Calculated properties

| Crystal | Space group | Case | expt. | Theory | Remark | Result |
|---|---|---|---|---|---|---|
| trigonal Ta$_{2}$MnS$_{2}$Se$_{4}$ | P3m1, trigonal | ferromagnetic order | - | vdW-DF | - | net magnetization 0.30 μB per atom |
| cubic UCo$_{2}$ | Fd-3m, cubic | - | volume = 14.16 Å³/atom (diffraction) | r²SCAN | - | volume 13.6 Å^3/atom |
| monoclinic Ni$_{3}$Ir$_{2}$PtCu$_{9}$ | Cm, monoclinic | - | - | HSE06 | - | net magnetization 0.25 μB per atom |
| monoclinic CsKLiSb | P2$_{1}$/m, monoclinic | - | - | mBEEF | - | calculated smallest valence-to-conduction band gap at the same k-point 1.775 eV |
| Hf2Ti2Mn3Ir | Pmmm | +1.6% biaxial strain in the (100) plane, other dimensions held | - | r²SCAN | doubtful | DOS near E$_{F}$ (about ±0.2 eV) 0.668 states/eV per atom; spin polarization near E$_{F}$ -75.87 %; maximum atom-resolved spin moment 1.329 μB |
| BaLaFeBiO6 | Cm | - | - | PBEsol+DMFT | - | calculated energy band gap 0.00 eV |
| Na2LaScTe4 | P2/m | - | - | GGA-PBEsol | - | min. optical phonon freq. at Γ (imag. as negative) 45.19 cm⁻¹ |
| trigonal Cd$_{4}$HgZnTe$_{6}$ | P3m1, trigonal | uniaxial strain ε = +3% along [0001] | - | HSE06 | - | a-axis length 4.547 Å; cell length c 23.30 Å; mass per unit volume 5.895 g/cm^3; mean NN distance 2.808 Å; d$_{min}$(Te–first shell) 2.707 Å; longest Te bond length in the first coordination shell 2.883 Å |
| cubic Ba$_{2}$IrPdO$_{6}$ | Fm-3m, cubic | - | - | PBEsol+SOC | - | DOS near E$_{F}$ (about ±0.2 eV) 0.808 states/eV per atom |
| Cd5HgS3TeSe2 | Cm | -2.4% biaxial strain in the (001) plane | - | HSE06 | - | calculated smallest valence-to-conduction band gap at the same k-point 0.995 eV; strain energy E$_{s}$ 7.569 meV per atom; avg. in-plane stress (+ = tension) -1.702 GPa |
| trigonal Hf$_{3}$NbC$_{2}$Si$_{2}$ | P3m1, trigonal | uniaxial strain ε = +4.5% along [1-100] | - | PET-OMat-S (machine-learned potential) | - | volume 15.5 Å^3/atom |
| tetragonal Co$_{3}$PtNi$_{4}$ | P4/mmm, tetragonal | - | - | GGA-PBEsol | - | DOS near E$_{F}$ (about ±0.2 eV) 1.242 states/eV per atom; spin polarization near E$_{F}$ -68.98 %; maximum atom-resolved spin moment 1.714 μB |
| tetragonal La$_{2}$Bi$_{2}$O$_{4}$I$_{3}$Br | I4mm, tetragonal | - | - | HSE06+D3 | - | calculated smallest valence-to-conduction band gap at the same k-point 2.977 eV |
| monoclinic NiTi$_{2}$Te$_{4}$ | C2/m, monoclinic | - | - | vdW-DF-C09 | - | volume 22.5 Å^3/atom |
| tetragonal Ca$_{3}$CuN$_{2}$O | P4/mmm, tetragonal | uniaxial strain ε = +3% along [001] | - | r²SCAN | - | DOS near E$_{F}$ (about ±0.2 eV) 0.543 states/eV per atom; strain energy E$_{s}$ 8.216 meV per atom; uniaxial tensile stress (negative in compression) 5.621 GPa |
| monoclinic barium bismuth oxide | C2/m, monoclinic | uniaxial strain ε = -1.5% along [001] | BaBiO3 (perovskite, C2/m): a = 4.354 Å (pseudo-cubic cell parameter of monoclinic crystal, powder x-ray diffraction, on the paper's own axes); unstrained BaBiO3 (orthorhombic): density = 7.88 g/cm³ | HSE06 | - | a-axis length 10.58 Å; b lattice parameter 6.175 Å; cell length c 6.090 Å; mass per unit volume 8.014 g/cm^3; mean NN distance 2.236 Å; d$_{min}$(O–first shell) 2.101 Å |